Au₂ZnSiSe₂Te₂ (C2) | AM05 | enthalpy of formation -0.02 eV/atom
Sc2GeS (P63/mmc) | DFT-HSE06 | atomic volume 19.8 Å³ per atom
BeCd₄Se₅ (I4̄) | MS2 | calculated band gap 1.38 eV
Pt₂IrZn (Cmmm) | DFT-PBEsol | bulk modulus 270 GPa
Ag₂CdSnS₂Se₂ (C2) | DFT-PBEsol | bulk modulus 57 GPa
Sr2TaNbF14 (Pm) | DFT-r2SCAN | m_h* (harmonic average over directions) 4.082 m_0 | highest Gamma-point phonon wavenumber of the calculated cell 658.9 cm⁻¹
Mn6Mo2W (Fmmm) | DFT-PBEsol | density of states N(E) averaged over approximately E_F ± 0.4 eV 1.485 states/eV per atom | spin polarisation in the vicinity of the Fermi level 56.37 % | highest Gamma-point phonon wavenumber of the calculated cell 242.4 cm⁻¹ | maximum local spin moment 1.337 μB
Al₂AsSb (P4̄m2) | DFT (LDA) | electron effective mass m* 0.14 m_0
WSnS2Se2 (R3m) | rVV10 | density of states N(E) averaged over approximately E_F ± 0.2 eV 0.309 states/eV per atom
RhPtAl₂ (Pmmm) | DFT-r2SCAN | enthalpy of formation -1.08 eV/atom
Se₂Cl (C2/m) | r²SCAN+D3(BJ) | cell parameter a 12.57 Å | lattice parameter b 3.570 Å | c-axis lattice parameter 7.604 Å | density 4.168 g/cm³ | ⟨d_NN⟩ 2.522 Å | β (conventional cell) 115.4 °
rhombohedral molybdenum disulphide, uniaxial strain ε = +1.5% along [112̄0] | r²SCAN+D3(BJ) (remark: without LO-TO splitting) | ω_max(Γ) 468 cm⁻¹ [expt.: unstrained MoS2 (P63/mmc): highest zone-centre phonon = 470 cm⁻¹ (300 K, infrared reflectivity)]
CrIrS (Cmcm) | rVV10 (remark: without LO-TO splitting) | ω_max(Γ) 350 cm⁻¹
W₈Hg (I4/mmm) | DFT-r2SCAN | density of states N(E) averaged over approximately E_F ± 0.2 eV 0.682 states/eV per atom
Y₃Sc₂GaN₆ (P4/mmm) | r²SCAN+SOC | atomic volume 12.9 Å³ per atom
Sr2Ga2Al2TeS7 (Cm) | DFT-r2SCAN | ε(0) 9.3
In4GaAs5 (Imm2), on the lattice of In4GaP5 | HISS | calculated band gap 1.47 eV [expt.: In0.8Ga0.2As (alloy, zinc blende, F-43m): band gap = 0.55 eV (film, 77 K, photoluminescence)]
ScPt₂Cu (I4/mmm) | DFT-PBEsol | density of states N(E) averaged over approximately E_F ± 0.2 eV 0.343 states/eV per atom | Fermi velocity averaged over the Fermi surface 6.160 10⁵ m/s | Hill shear modulus 76.26 GPa | Hill-averaged Young's modulus 201.6 GPa | elastic stiffness coefficient c11 257.5 GPa | elastic stiffness coefficient c12 151.7 GPa
La₃GaO (Pm3̄m), lattice fixed to that of La₃AlO | mBEEF | density of states N(E) averaged over approximately E_F ± 0.2 eV 0.627 states/eV per atom
TaZrMo₂P₄ (Amm2) | PET-OMat-S (machine-learned potential) | bulk modulus 176 GPa
In₂SnS (R3̄m) | DFT-r2SCAN (remark: without LO-TO splitting) | ω_max(Γ) 134 cm⁻¹
ZrRuAuZn (I4̄m2) | DFT-PBEsol | lowest zone-center optical phonon frequency (negative if imaginary) 117.8 cm⁻¹ | ρ_ab (phonon-limited, 300 K) 37.17 μΩ·cm | e-ph resistivity at room temperature (I ∥ c) 6.791 μΩ·cm | e-ph coupling constant 0.266 | electronic MFP λ_e (T = 300 K) 9.633 nm
Rb₂YScS₄ (P3̄m1) | DFT-PBEsol | lowest zone-center optical phonon frequency (negative if imaginary) 53.24 cm⁻¹ | average high-frequency dielectric constant 5.444 | long-wavelength index of refraction (isotropic average) 2.333 | optical birefringence (extraordinary minus ordinary) -0.293
CsCuClBr (Cmcm) | AM05 | m_h* (harmonic average over directions) 3.318 m_0